Computed values

RuCo2NiSi8 (space group R3m) / PBE / lattice constant a: 3.808 Å / lattice constant c: 38.67 Å / density: 5.152 g/cm³ / mean distance to the nearest neighbour: 2.317 Å / shortest distance from Co to its first shell of neighbours: 2.257 Å / longest distance from Co to its first shell of neighbours: 2.346 Å
Li2TiO3 (space group C2/c), (001) in-plane biaxial strain of -1.6% / PBE / lattice constant a: 5.141 Å / lattice constant b: 8.496 Å / lattice constant c: 5.092 Å / density: 3.526 g/cm³ / mean distance to the nearest neighbour: 1.990 Å / shortest distance from O to its first shell of neighbours: 1.965 Å; vs experiment: unstrained Li2TiO3 (β, C2/c): density = 3.411 g/cm³ (ceramic, biphasic sample, nominal 90 mol% Li2TiO3 in Li4SiO4, XRD Rietveld refinement)
Sr2NiB6O12 (space group R-3) / PBE+U / lattice constant a: 6.952 Å / lattice constant c: 16.57 Å
YNi6Sn4Ge2 (space group P6/mmm) / PBE / lattice constant a: 5.312 Å / lattice constant c: 8.471 Å
Ca2Ni6P5 (space group I4/mmm) / PBEsol / lattice constant a: 3.825 Å / lattice constant c: 23.59 Å / density: 5.649 g/cm³ / mean distance to the nearest neighbour: 2.352 Å / shortest distance from Ca to its first shell of neighbours: 2.929 Å / longest distance from Ca to its first shell of neighbours: 3.012 Å
Eu3FeZn5 (space group R-3) / PBE+U / lattice constant a: 8.445 Å / lattice constant c: 19.82 Å
sphalerite-type CdSe / PBE / lattice constant a: 6.202 Å / density: 5.329 g/cm³ / mean distance to the nearest neighbour: 2.686 Å / shortest distance from Cd to its first shell of neighbours: 2.686 Å / longest distance from Cd to its first shell of neighbours: 2.686 Å; vs experiment: a = 6.06 Å (zincblende, 300 K), density = 5.74 g/cm³ (zincblende, 300 K)
Al3PAs2 (space group P3m1), P = 4 GPa / PBEsol / lattice constant a: 3.905 Å / lattice constant c: 9.567 Å / density: 3.441 g/cm³ / mean distance to the nearest neighbour: 2.376 Å / shortest distance from As to its first shell of neighbours: 2.404 Å / longest distance from As to its first shell of neighbours: 2.419 Å
orthorhombic SrHfO3 (space group Pnma) / PBEsol / lattice constant a: 5.766 Å / lattice constant b: 8.114 Å / lattice constant c: 5.735 Å / density: 7.775 g/cm³ / mean distance to the nearest neighbour: 2.159 Å / shortest distance from Hf to another atom: 2.070 Å; vs experiment: a = 4.069 Å (perovskite, pseudocubic cell, on the paper's own axes), density = 7.6 g/cm³ (orthorhombic perovskite)
monoclinic Ag2Te / PBEsol / lattice constant a: 7.832 Å / lattice constant b: 4.405 Å / lattice constant c: 8.984 Å / density: 8.710 g/cm³ / mean distance to the nearest neighbour: 2.823 Å / β of the conventional cell: 122.4 °; vs experiment: a = 8.162, b = 4.467, c = 8.973 Å (monoclinic beta phase, P21/c setting, on the paper's own axes), density = 8.4 g/cm³ (hessite, monoclinic, specific gravity of mineral)
BaSb2 (space group P21/m) / r2SCAN / lattice constant a: 5.218 Å / lattice constant b: 4.412 Å / lattice constant c: 9.615 Å / density: 5.822 g/cm³ / mean distance to the nearest neighbour: 3.126 Å / β of the conventional cell: 101.0 °
NbFeSb (space group F-43m) / PBEsol / lattice constant a: 5.889 Å / density: 8.799 g/cm³ / mean distance to the nearest neighbour: 2.550 Å; vs experiment: a = 5.95 Å (half-Heusler, ceramic)
WC-type NbN (space group P-6m2), (0001) in-plane biaxial strain of -0.5% / PBE / lattice constant a: 2.945 Å / lattice constant c: 2.886 Å / density: 8.191 g/cm³ / mean distance to the nearest neighbour: 2.230 Å / shortest distance from Nb to its first shell of neighbours: 2.230 Å / longest distance from Nb to its first shell of neighbours: 2.230 Å; vs experiment: unstrained NbN (WC type, P-6m2): a = 2.95 Å (Nb-rich limit of homogeneity range); unstrained NbN (cubic, Fm-3m): density = 8.47 g/cm³ (298 K)
Al4Se3S (space group P3m1), (0001) in-plane biaxial strain of +1.6% / PBE+D3(BJ) / lattice constant a: 3.743 Å / lattice constant c: 15.98 Å / density: 3.229 g/cm³ / mean distance to the nearest neighbour: 2.434 Å / shortest distance from Se to its first shell of neighbours: 2.456 Å / longest distance from Se to its first shell of neighbours: 2.456 Å
CaMn2F8 (space group I422) / PBE+U / lattice constant a: 5.406 Å / lattice constant c: 10.76 Å
L12-ordered Fe3Pt / PBEsol / lattice constant a: 3.673 Å / density: 12.15 g/cm³ / mean distance to the nearest neighbour: 2.597 Å; vs experiment: a = 3.87 Å (diffraction)
BaCr2Nb2O9 (space group Cmc21) / PBE+U / lattice constant a: 24.45 Å / lattice constant b: 5.664 Å / lattice constant c: 5.598 Å
Cu3PS4 (space group Pm) / r2SCAN / lattice constant a: 5.913 Å / lattice constant b: 3.945 Å / lattice constant c: 5.983 Å / density: 4.164 g/cm³ / mean distance to the nearest neighbour: 2.173 Å / β of the conventional cell: 91.35 °
SnO, 2D sheet / PBEsol / lattice constant a: 3.782 Å / mean distance to the nearest neighbour: 2.228 Å / height between the outermost atoms: 2.355 Å
MgCdSiGeO6 (space group R3), (0001) in-plane biaxial strain of +2.25% / PBE / lattice constant a: 5.113 Å / lattice constant c: 14.20 Å / density: 5.167 g/cm³ / mean distance to the nearest neighbour: 1.917 Å / shortest distance from Ge to its first shell of neighbours: 1.949 Å / longest distance from Ge to its first shell of neighbours: 1.975 Å
MgNd (space group P4/mmm), (001) in-plane biaxial strain of -1% / PBEsol / lattice constant a: 3.791 Å
In3Ga2AlN6 (space group Cm), uniaxial [001] strain of -0.5% / PBE / lattice constant a: 12.46 Å / lattice constant b: 3.374 Å / lattice constant c: 8.034 Å / density: 6.055 g/cm³ / mean distance to the nearest neighbour: 2.014 Å / shortest distance from N to its first shell of neighbours: 1.905 Å
Sc2InGaO6 (space group P-3m1), uniaxial [11-20] strain of +3% / PBE / lattice constant a: 3.367 Å / lattice constant c: 12.58 Å / density: 4.853 g/cm³ / mean distance to the nearest neighbour: 2.053 Å / shortest distance from In to its first shell of neighbours: 2.200 Å / longest distance from In to its first shell of neighbours: 2.265 Å
elpasolite Cs2LiYCl6 (space group Fm-3m) / PBE / lattice constant a: 10.61 Å / density: 3.191 g/cm³ / mean distance to the nearest neighbour: 2.869 Å; vs experiment: a = 10.479 Å (elpasolite (cubic K2NaAlF6 type), powder X-ray diffraction), density = 3.31 g/cm³